First-principles data

Task: estimate the r²SCAN+rVV10 result for Cs4HgF4 (I4/mmm).
Answer: E_form -2.5 eV per atom

Q: What does r²SCAN+rVV10 give for valentinite (Sb2O3)?
A: The E_form is -1.4 eV per atom.
In experiments on it, the formation enthalpy is -708.7 kJ/mol (298 K, assessed thermochemical value).

Q: What does r²SCAN+rVV10 give for orthorhombic Ca5Sb3 (spin-restricted)?
A: The E_form is -1.2 eV per atom.

Q: What does DFT (PBE) give for LaTaO3(TeO3) (Cmc2_1) (spin-restricted)?
A: The E_form is -2.5 eV per atom.

Q: What does DFT (r2SCAN) give for Gd2Pd5Se2S6 (C222)?
A: The E_form is -1.0 eV per atom.

Task: estimate the DFT (r2SCAN) result for Li2PdTl (F-43m).
Answer: E_form -0.4 eV per atom

Q: What does DFT (r2SCAN) give for LiTiVO4 (Imma)?
A: The E_form is -2.9 eV per atom.

Task: estimate the DFT (r2SCAN) result for Cs2KCr3F12 (R-3m).
Answer: E_form -3.2 eV per atom